Calculated properties

formula  space group  system  functional  remark  result  experimental value
Hg₂Zn₃Se₃Te₂  No. 8  -  LDA  doubtful: it includes the strain energy of another functional's geometry  formation energy -0.3 eV/atom  -
PdCuO₂  No. 166  -  PET-OMat-S (machine-learned potential)  -  volume 11 Å³/atom  -
Ru₂Ir₄CoCu  No. 21  -  HSE06  doubtful  formation energy 0.1 eV/atom  -
Hf₄Fe₃Pt  No. 123  -  PBEsol  -  bulk modulus 188 GPa  -
In₃PAsSb  No. 156  -  PET-OMat-S (machine-learned potential)  -  formation energy -0.2 eV/atom  -
CoVO4  Cmmm  -2% biaxial strain in the (100) plane  r2SCAN  -  volume 9 Å³/atom  -
hexagonal Mg₂Ni  No. 180  -  PBEsol  -  formation energy -0.2 eV/atom  formation enthalpy -39.7 kJ/mol, or -0.137 eV per atom (by calorimetry)
C₂₄H₁₂B₂N₄S₄  No. 2  external pressure of 1 GPa  vdW-DF3-opt1  -  theoretical smallest direct gap 0.579 eV  -
Y₂Zn₂Cd  No. 127  -  r2SCAN  -  density 6.181 g/cm³; mean distance to the nearest neighbour 2.807 Å; lattice constant a 7.386 Å; lattice constant c 4.147 Å; mean distance from the Cd site to its 4 nearest neighbours 2.927 Å  -
δ-tantalum nitride  -  -  HSE06  -  volume 11 Å³/atom  TaN (P6/mmm): volume 11.28 Å³/atom (diffraction)
Cd4HgSe2Te3  R3m  +2.4% uniaxial strain along [11-20]  HSE06  -  volume 33 Å³/atom  -
ordered AuTe₀.₅S₀.₅  No. 36  -  r2SCAN  doubtful: it relaxed to a cell whose proportions differ from the given one's by over 8%  density of states within about 0.2 eV of the Fermi level 0.151 states/eV per atom  -
TaV₃Pt₄  No. 25  -  MS0  -  density of states within about 0.2 eV of the Fermi level 0.688 states/eV per atom  -
niobium oxide dibromide (NbOBr₂)  No. 12  -  HSE06+D3  -  lattice constant a 14.39 Å; lattice constant b 3.820 Å; lattice constant c 6.996 Å; density 4.810 g/cm³; mean distance to the nearest neighbour 2.264 Å; β of the conventional cell 105.2 °  -
NpCo2Ge2  I4/mmm  -  LDA  -  density of states within about 0.2 eV of the Fermi level 2.121 states/eV per atom; spin polarisation near the Fermi level 72.49 %; largest spin moment on one atom 3.289 μB  -
HfZrMoSe₆  No. 146  -  r²SCAN+D3(BJ)  doubtful  refractive index at 589 nm 3.136; extinction coefficient at 589 nm 2.073  -